[LDA] Ba1 F6 Ir1 [R-3m]: cell volume per atom = 14 Å3/atom [experimental value: Ba1 F6 Ir1 (R-3): volume = 14.38 Å³/atom (293 K, diffraction)]
[r2SCAN] B2 Hf1 Ni2 [Fmmm]: cell volume per atom = 10 Å3/atom
[LDA] Li1 S1 [P-6m2]: cell volume per atom = 16 Å3/atom
[r2SCAN] Cs1 K1 Na1 Sb1 [P-3m1], -1.5% axial strain in the [11-20] direction: cell volume per atom = 41 Å3/atom
[AM05] Hf2 Mn1 V3 [R-3m]: cell volume per atom = 15 Å3/atom
[PBEsol+D3] As1 Au1 Ba2 [Fm-3m]: cell volume per atom = 29 Å3/atom
[optB88-vdW] Ge2 La1 Ru2 [I4/mmm]: cell volume per atom = 19 Å3/atom
[PBEsol] ordered Sc3Al0.5Ga0.5Si2 [C2/m], -0.8% equibiaxial strain in (001): cell volume per atom = 18 Å3/atom
[PET-OMAD-S (machine-learned potential)] Pt1 Rh7 [Fm-3m]: cell volume per atom = 14 Å3/atom
[r2SCAN+SOC] BaPdSi3 [I4mm]: cell volume per atom = 20 Å3/atom
[r2SCAN] LT-ZrMo2O8, +2% axial strain in the [001] direction: cell volume per atom = 18 Å3/atom [experimental value: unstrained ZrMo2O8 (Pmn21): volume = 17.87 Å³/atom (diffraction)]
[N12] H1 Ti2 [C2/m]: cell volume per atom = 12 Å3/atom
[GFN1-xTB (tight binding)] ordered AgBr0.5Cl0.5 [Cmmm] (remark: doubtful: it relaxed to a cell whose proportions differ from the given one's by over 8%): cell volume per atom = 31 Å3/atom
[PBEsol] zinc-blende CdSe [F-43m]: cell volume per atom = 28 Å3/atom [experimental value: CdSe (P63mc): volume = 28.05 Å³/atom (diffraction)]
[HSE06] CaZn3Se4 [P-43m]: cell volume per atom = 26 Å3/atom
[SevenNet-0 (machine-learned potential)] AgHI2 [I4/mcm]: cell volume per atom = 28 Å3/atom
[r2SCAN+D3(BJ)] Br6 In1 Y1 [C2]: cell volume per atom = 33 Å3/atom
[GFN1-xTB (tight binding)] wurtzite GaP, P = 1.5 GPa: cell volume per atom = 22 Å3/atom [experimental value: GaP (F-43m) at ambient pressure: volume = 20.24 Å³/atom (diffraction)]
[MS1] ordered Ga0.25Al0.75As0.75Sb0.25 [Pmm2] (remark: doubtful: the cell isn't fully relaxed): cell volume per atom = 25 Å3/atom
[PBEsol+D3] SiH3Br [Cmc21], at 4 GPa: cell volume per atom = 12 Å3/atom
[SevenNet-0 (machine-learned potential)] Co2 Fe1 Ni3 Pt6 [C2/m]: cell volume per atom = 14 Å3/atom
[PBEsol] Al2 As2 Ca1 [R-3m]: cell volume per atom = 23 Å3/atom
[HSE06] Sr6Ca2N4Se [R3m], +0.8% biaxial strain in the (0001) plane: cell volume per atom = 27 Å3/atom
[r2SCAN] Al5 C3 N1 [P6_3mc], +0.5% axial strain in the [11-20] direction: cell volume per atom = 11 Å3/atom [experimental value: unstrained Al5 C3 N1 (P63mc): volume = 11.22 Å³/atom (diffraction)]